Computed values

[the RPA on the volume (on r²SCAN's orbitals)] CsCl-type LiAg (#221): volume by the RPA = 15.48 Å³ per atom [observed: volume 15.90 Å³/atom (diffraction)]